Calculated properties

Q: What does r2SCAN give for cubic perovskite caesium lead chloride?
A: The calculated band gap is 2.52 eV.

Task: estimate the SevenNet-0 (machine-learned potential) result for the Rh-Co-Al compound RhCoAl$_{2}$ in Fm$\bar{3}$m, No. 225.
Answer: volume 12.7 Å³/atom

Q: What does LDA give for CuAlSiSe$_{4}$ in I$\bar{4}$, No. 82 ((001)-plane biaxial strain: +1.5%)?
A: The energy relative to the unstrained cell is 2.286 meV/atom and the mean in-plane stress, positive in tension is 1.072 GPa.

Task: estimate the EAM (force field) result for the Co-Pd-Ni compound CoPdNi$_{6}$ in P4/mmm, No. 123.
Answer: volume 11.5 Å³/atom

Task: estimate the SevenNet-0 (machine-learned potential) result for Ca2CoReO6 in I4/m, no. 87 (remark: without LO-TO splitting).
Answer: highest zone-center phonon frequency 717 cm-1

Q: What does PBE0 give for Sc2GeSiO7 in Cm (at 12 GPa)?
A: The calculated smallest direct gap is 7.668 eV.

Task: estimate the PBEsol result for barium strontium ruthenium oxide (BaSrRu$_{2}$O$_{6}$) in Imm2, No. 44 (under uniaxial strain of +1.5% in the [010] direction).
Answer: longest distance from O to its first shell of neighbours 2.020 Å and mean transverse strain -0.381 %

Task: estimate the PBE result for a sheet of HgGaSSe (remark: doubtful).
Answer: work function 5.83 eV

Q: What does PET-MAD-S 1.6 (machine-learned potential) give for titanium tungsten oxide (TiWO$_{4}$) in I$\bar{4}$m2, No. 119?
A: The volume is 11.1 Å³/atom.

Q: What does HSE06 give for PbF2 in Fm-3m?
A: The calculated band gap is 5.58 eV.
Experimentally, it has a band gap of 5.0 eV (CaF2 type, approximate).

Q: What does r2SCAN give for hafnium tungsten vanadium oxide (HfW$_{2}$VO$_{8}$) in P$\bar{4}$m2, No. 115 (in the HfTi$_{2}$VO$_{8}$ lattice)?
A: The density of states within about 0.4 eV of the Fermi level is 0.378 states/eV per atom, the spin polarisation near the Fermi level is 20.95 % and the largest spin moment on one atom is 1.960 μB.

Task: estimate the GFN1-xTB (tight binding) result for ordered Ge$_{0.5}$Si$_{2.5}$N$_{4}$ in I$\bar{4}$, No. 82 (biaxially strained by +2% in the (110) plane, cell otherwise fixed) (remark: doubtful).
Answer: hole mass (harmonic mean over directions) 2.181 m_e

Task: estimate the LDA result for CoFe in P-6m2.
Answer: bulk modulus 330 GPa
Measurements on CoFe (Pm-3m) find a bulk modulus of 188 GPa (300 K).

Q: What does PBE give for potassium mercury chloride (KHgCl$_{3}$) in Pm$\bar{3}$m, No. 221 (P = 0.5 GPa)?
A: The volume is 29.9 Å³/atom.

Task: estimate the PBE result for Li2CoCl4 in Cmmm (+1.6% uniaxial strain along [100]).
Answer: net magnetic moment 0.43 μB/atom
Experiment gives unstrained Li2CoCl4 (Cmmm) a saturation moment per atom of 0.34 μB (powder, in a saturating field, 2.5 K, SQUID magnetisation at 70 kOe).

Q: What does PBE+D3(BJ) give for silicon(IV) oxide in P6$_{2}$22, No. 180 ([1$\bar{1}$00]–[11$\bar{2}$0] shear strain: +0.75%) (remark: doubtful)?
A: The hole mass (harmonic mean over directions) is 3.012 m_e.

Q: What does EAM (force field) give for Fe4Co3Pt in P4/mmm (remark: without LO-TO splitting)?
A: The highest zone-center phonon frequency is 322 cm-1.

Task: estimate the r2SCAN result for HfZrTi2O8 in Cm (-3% uniaxial strain along [010]).
Answer: calculated band gap 3.85 eV

Task: estimate the PET-OMAD-S (machine-learned potential) result for scandium lead bismuth sulfide (ScPb$_{2}$BiS$_{6}$) in Fm$\bar{3}$m, No. 225 (remark: without LO-TO splitting).
Answer: highest zone-center phonon frequency 389 cm-1

Q: What does PET-MAD-S 1.6 (machine-learned potential) give for the Li-Ca-Hg-Cd compound Li$_{2}$Ca$_{4}$HgCd in R$\bar{3}$m, No. 166?
A: The formation energy is -0.28 eV/atom.

Task: estimate the LDA result for cubic monostrontium ruthenate in Pm$\bar{3}$m, No. 221.
Answer: formation energy -2.19 eV/atom

Q: What does PBE give for the Ho-Ni-Pb compound HoNiPb in Pnma, No. 62?
A: The lattice constant a is 7.150 Å, the lattice constant b is 4.545 Å and the lattice constant c is 7.805 Å.

Q: What does PBE0 give for BaLa3P3S in P-6m2?
A: The calculated smallest direct gap is 2.458 eV.

Task: estimate the GW (G0W0@PBE) result for CdCl2 in R-3m.
Answer: calculated band gap 5.38 eV
In the lab, it shows a band gap of 6.4 eV (single crystal, near-normal-incidence reflectance).

Task: estimate the rev-vdW-DF2 result for ordered PbSi$_{1.5}$Ge$_{2.5}$ in I$\bar{4}$m2, No. 119 (remark: without LO-TO splitting).
Answer: highest zone-center phonon frequency 356 cm-1

Task: estimate the PBEsol result for B1 calcium monosulfide.
Answer: lattice constant a 5.639 Å, density 2.672 g/cm³ and mean distance to the nearest neighbour 2.819 Å
In experiments on CaS (Fm-3m), a = 5.69 Å (powder, X-ray diffraction) and the density is 2.602 g/cm³ (oldhamite, at STP).

Task: estimate the GFN1-xTB (tight binding) result for ordered In$_{0.75}$Ga$_{0.25}$N in Pc, No. 7.
Answer: volume 16.1 Å³/atom

Task: estimate the r2SCAN result for argutite (germanium(IV) oxide) ((001)-plane biaxial strain: +1.5%).
Answer: calculated band gap 2.26 eV
Measurements on unstrained GeO2 (rutile, P42/mnm) find a band gap of 4.68 eV.

Task: estimate the PBEsol result for InAsO4 in P3121.
Answer: mean electron effective mass 0.37 m_e

Q: What does PBEsol give for NaBiS2 in R-3m (at 3 GPa) (remark: without LO-TO splitting)?
A: The highest zone-center phonon frequency is 265 cm-1.

Q: What does PBE+D3 give for ordered CGe$_{0.5}$Si$_{0.5}$ in C2/m, No. 12 (P = 3 GPa)?
A: The density of states within about 0.2 eV of the Fermi level is 0.151 states/eV per atom.

Task: estimate the vdW-DF-C09 result for titanous chloride in P$\bar{3}$1m, No. 162.
Answer: density of states at the Fermi level 0.726 states/eV per atom, spin polarisation near the Fermi level 100 % and largest spin moment on one atom 0.908 μB